compound; space group; case; functional; remark; result; experiment
1T-platinum(IV) sulfide; -; +2% biaxial strain parallel to (10-10); HSE06+D3; -; "calculated smallest valence-to-conduction band gap at the same k-point 1.641 eV; directional harmonic mean hole mass ⟨1/mh*⟩⁻¹ 0.566 m_e; E_strain 5.102 meV atom⁻¹; mean in-plane stress (negative in compression) 2.268 GPa"; -
reidite (zirconium orthosilicate); I4_1/a; under an applied pressure of 12 GPa; DFT-LDA; -; calculated smallest valence-to-conduction band gap at the same k-point 4.412 eV; -
orthorhombic KAgO2; Cmcm; -; CAM-B3LYP; -; calculated smallest valence-to-conduction band gap at the same k-point 6.285 eV; -
tetragonal magnesium orthogermanate; I-42d; -1.5% biaxial strain parallel to (001); TASK; -; calculated smallest valence-to-conduction band gap at the same k-point 5.685 eV; Mg2GeO4 (spinel, Fd-3m): optical gap = 5.1 eV (film, spectroscopic ellipsometry)
tetragonal Cs3Na2Cl3IBr; I-4m2; -; DFT (PBEsol); -; calculated smallest valence-to-conduction band gap at the same k-point 3.497 eV; -
monoclinic Ga6PAs5; C2; -; DD-RSH-CAM; -; calculated smallest valence-to-conduction band gap at the same k-point 1.573 eV; -
oxammite (C2H10N2O5); -; -; DFT-LDA; -; calculated smallest valence-to-conduction band gap at the same k-point 3.389 eV; -
BaPd2S4; P21/m; -1.6% biaxial strain in the (001) plane; hybrid DFT (HSE06); -; calculated smallest valence-to-conduction band gap at the same k-point 1.764 eV; -
tetragonal Mg2CdZn2Se5; I-4m2; under uniaxial strain of +3.6% in the [100] direction; r2SCANh; -; calculated smallest valence-to-conduction band gap at the same k-point 2.539 eV; -
orthorhombic BWO; Aea2; +2% biaxial strain parallel to (100); DFT (r2SCAN); -; calculated smallest valence-to-conduction band gap at the same k-point 2.728 eV; -
rhombohedral Mg2Hg2SSe3; R3m; +1.5% uniaxial deformation along [1-100], cell otherwise fixed; TASK; -; calculated smallest valence-to-conduction band gap at the same k-point 0.919 eV; -
triclinic C4H20Cl6Ir2O6; P-1; +3% uniaxial deformation along [100], cell otherwise fixed; HSE06+D3; -; "calculated smallest valence-to-conduction band gap at the same k-point 3.790 eV; E_strain 0.479 meV atom⁻¹; uniaxial stress (tension positive) 0.708 GPa"; -
trigonal Hf4TiS5Se5; P3m1; -1% biaxial strain parallel to (0001); r2SCAN+D3(BJ); doubtful: the gap is so narrow that the bands may be crossed or inverted; calculated smallest valence-to-conduction band gap at the same k-point 0.134 eV; -
foordite (tin niobate); -; +1.5% biaxial strain parallel to (001); DFT (r2SCAN); -; calculated smallest valence-to-conduction band gap at the same k-point 2.128 eV; -
baddeleyite (zirconium dioxide); -; +3% shear, axes [010] and [100]; evGW@r2SCAN; -; calculated smallest valence-to-conduction band gap at the same k-point 5.917 eV; unstrained ZrO2 (monoclinic, P21/c): smallest direct gap = 5.3 eV (electron energy loss spectroscopy)
orthorhombic Cs2AuBi; Cmcm; +1.5% biaxial strain parallel to (001); DD-RSH-CAM; -; calculated smallest valence-to-conduction band gap at the same k-point 1.400 eV; -
trigonal MgZn3S3Te; P3m1; +4.5% shear, axes [0001] and [1-100]; PBEsol0; -; calculated smallest valence-to-conduction band gap at the same k-point 1.910 eV; -
SnO; -; sheet; DFT-LDA; -; calculated smallest valence-to-conduction band gap at the same k-point 3.266 eV; -
tetragonal ordered InP0.8Sb0.2; I-4m2; under uniaxial strain of +1.5% in the [001] direction; PBE0; -; calculated smallest valence-to-conduction band gap at the same k-point 1.220 eV; -
monoclinic InAl5As5Sb; Cm; +1.6% uniaxial deformation along [010], cell otherwise fixed; B1WC; -; calculated smallest valence-to-conduction band gap at the same k-point 1.710 eV; -
MgCd5Te6; P3m1; -; MN15; -; calculated smallest valence-to-conduction band gap at the same k-point 2.538 eV; -
monoclinic Na2Se5; C2/m; +1.5% shear, axes [001] and [010]; GW (G0W0 from HSE06); -; "calculated smallest valence-to-conduction band gap at the same k-point 1.944 eV; median energy of optical excitations 3.812 eV"; -
trigonal LaZrNbO6; P-31c; -; DD-PBE0; -; calculated smallest valence-to-conduction band gap at the same k-point 6.061 eV; -
SrNiO3; P63mc; -2.25% biaxial strain in the (11-20) plane; hybrid DFT (HSE06); -; "calculated smallest valence-to-conduction band gap at the same k-point 3.175 eV; E_strain 8.699 meV atom⁻¹; mean in-plane stress (negative in compression) -4.941 GPa"; -